Simulation summary

| crystal | space group | theory | result |
|---|---|---|---|
| TiNi14Al | P4/mmm | r2SCAN meta-GGA | largest atomic moment 0.91 μB; magnetisation 0.45 T; size of the spin polarisation at Fermi level 67 %; lead of parallel spins over the best other order 46 meV per magnetic atom |
| TiAl2Ge(114) surface | I4/mmm | r2SCAN meta-GGA | surface energy 1.35 J/m2 |
| RbNbSe2 | Pnma | r2SCAN+rVV10 | density 4.96 g/cm³; energy above competing phases 51 meV/atom; cohesive energy 4.40 eV/atom |
| Y3Sc2Al3O12 | Ia-3d | PBEsol ΔSCF, scaled to measurement | estimated energy of Ce³⁺'s lowest 4f-5d absorption 2.76 eV |
| Sn3SiO5 | P2_1 | r2SCAN meta-GGA | formation energy -1.85 eV/atom |
| Ta2Mn2SiP | Pmc2_1 | r2SCAN+rVV10 | density 10.91 g/cm³; energy above competing phases -12 meV/atom; cohesive energy 6.05 eV/atom; states at Fermi level 0.36 per eV per atom |
| ordered Ge0.25Si0.75 | P-4m2 | HSE06 hybrid DFT | calculated least direct gap 1.19 eV |
| W3Te2Se4 | C2/c | r2SCAN+rVV10 | shear modulus 33 GPa; Young's modulus 80 GPa |